Computed values

FeNbSe4 in P-6m2, neutral Nb-site vacancy (VNb), 24-atom cell by rev-vdW-DF2 → density of states within about 0.4 eV of the Fermi level 0.564 states/eV per atom, spin polarisation near the Fermi level -11.91 %, net spin moment of the cell 5.719 μB, largest spin moment on one atom 1.666 μB
PtCrSb2 in P-3m1 by GGA-PBEsol → formation energy -0.15 eV per atom
NbMo (0 1 0) in Cmmm, 13.8 Å film by GGA-PBE → surface energy 2.46 J/m²
MgCdZn2O4 (0 1 0) in Cm, 5.1 Å film by HSE06@PBE → ionization potential 7.13 eV
ZrS2 (0 1 0) in P21/c, 9.5 Å film by PBE0@PBE → calculated smallest direct gap 2.782 eV
MgCuAl2 in Cmcm, (001) surface, 10.6 Å film by DFT-LDA (remark: doubtful: it includes the strain energy of another functional's geometry) → surface energy 1.64 J/m²
MgCdSn2O6 in Cm by revPBE (remark: doubtful: it includes the strain energy of another functional's geometry) → energy of mixing from CdSnO3 and MgSnO3 in the C2/m structure 10.34 meV/atom
VReSe3S, two-dimensional structure by GGA-PBE → energy of mixing from VReS4 and VReSe4 as such sheets 1.775 meV/atom
TaNb2AlCN3 in Pmm2 by MACE-MPA-0 (machine-learned potential) → volume 10.7 Å³ per atom
Ge2WCrTe6 in R3 by PBE+D3(BJ) → formation energy 0.01 eV per atom
CsKSiF6 (1 1 0) in F-43m, 6.1 Å film by DFT-LDA → electron affinity 0.83 eV
simple cubic Ge in Pm-3m, neutral B at an interstitial site (B(i)), 32-atom cell by GGA-PBE → density of states within about 0.4 eV of the Fermi level 0.461 states/eV per atom
2H-MoTe2 in P63/mmc, two-dimensional structure, 4 layers by DFT-LDA → electron affinity 4.23 eV [measured: MoTe2 (P63/mmc): electron affinity = 4.14 eV (film, 5.6 nm, UPS valence edge combined with the Tauc gap)]
LaEuV2O8 in I-4m2 by GGA-PBEsol → formation energy -2.97 eV per atom
PbSb2O6-type CaSb2O6 (11-20) in P-31m, 5.3 Å film by r²SCAN → mean distance to the nearest neighbour 1.951 Å, distance between the film's outermost nuclei 4.454 Å, shortest distance between two atoms 1.841 Å
Li4Mg4As3P in P-43m by rev-vdW-DF2 → volume 19.3 Å³ per atom
MgZn2-type HfAl2 by r²SCAN → lattice constant a 5.228 Å, lattice constant c 8.662 Å [measured: a = 5.244 Å (MgZn2 type (C14))]
HfSiO (1 0 0) in P4/nmm, 8.2 Å film by rev-vdW-DF2 → calculated band gap 0.00 eV
BaSrNF in R3m by GGA-PBE → volume 22.0 Å³ per atom
SnSiO4 (1 1 0) in C2221, 5.1 Å film by GGA-PBE (remark: doubtful: it includes the strain energy of another functional's geometry) → surface energy 0.43 J/m²
Ge3Si in P3m1, P substituting for Si (PSi) (site 2 of 2), 12.5% P by DFT-LDA (remark: doubtful) → net spin moment of the cell 0.089 μB, largest spin moment on one atom 0.016 μB
Hf3Se4Te2 in P-3m1, As substituting for Te (AsTe), 1 in 8 by DFT-LDA (remark: doubtful: it includes the strain energy of another functional's geometry) → substitution energy 0.76 eV
CuPt in P4/mmm by WC (remark: doubtful: it includes the strain energy of another functional's geometry) → energy of mixing from Pt and Cu in the Fm-3m structure -101.7 meV/atom
ScHO2 in Cmc21, N substituting for O (3-fold site), 6.25% N by r²SCAN+D3(BJ) (remark: doubtful: the cells may differ in a second way, such as a distortion that only some of them made, so their differences needn't come from the stated change) → mean distance from the doped site to its nearest neighbour 1.042 Å, change in volume per atom 0.721 %
Pb2TiSnO6 in Amm2, neutral O vacancy (site 5 of 5), 30-atom cell by WC → calculated widest gap near the Fermi level 1.948 eV, calculated gap between filled and empty levels 1.948 eV
Na2AgSb in Cmcm by DFT-LDA → calculated band gap 0.54 eV
Na3W5 in R32 by r²SCAN → density of states within about 0.4 eV of the Fermi level 0.841 states/eV per atom
SiGe in Iba2 by r²SCAN (remark: doubtful) → density of states within about 0.2 eV of the Fermi level 0.089 states/eV per atom
CsCl-type RuSi, neutral Ru-site vacancy (VRu), 32-atom cell, Si-rich by PET-MAD-S 1.6 (machine-learned potential) → formation energy 1.05 eV
WMoS2Se2 in Cm, sheet, 3 layers by PBE+D3(BJ) (remark: doubtful) → electron affinity 3.50 eV
LiNCO in Cm by GGA-PBE → mean electronic relative permittivity 2.485, long-wavelength refractive index (mean over directions) 1.576
BiSbTe3 in R3m, sheet, 1 layer by r²SCAN+D4 → cleavage energy 0.26 J/m²